Computed values

MS2 run on orthorhombic InOBr (Pmmn), +4.5% [010] uniaxial strain, lateral dimensions fixed finished: calculated direct band gap = 2.372 eV
GGA-PBEsol run on ordered SnS₁.₅Se₀.₅, nanosheet finished: calculated direct band gap = 0.952 eV
PBE+D3(BJ) run on MgZn2O3 (P3m1) finished: calculated direct band gap = 1.274 eV; vs experiment: MgZn2O3 (alloy, P63mc): band gap = 3.99 eV (film, optical transmission)
GGA-PBE run on monoclinic ordered Ge₀.₅Sn₀.₅O₂ (P2₁/m) finished: calculated direct band gap = 1.521 eV
HSE06@PBE run on tetragonal Na₂Zn₂CSe (P4mm), ε_[001] = -1.2%, uniaxial finished: calculated direct band gap = 1.367 eV
HSE06@PBE run on rhombohedral ordered SnS₁.₇₅Se₀.₂₅ (R3m), ε_[0001] = +2%, uniaxial finished: calculated direct band gap = 1.823 eV
HSE06+D4 run on rhombohedral InAlMgO₄ (R3m), sheared by +4.5% between the [112̄0] and [0001] axes finished: calculated direct band gap = 4.219 eV
PBE0 run on chalcopyrite CuInSe₂ finished: calculated direct band gap = 1.418 eV; vs experiment: band gap = 1.02 eV (chalcopyrite, approximate)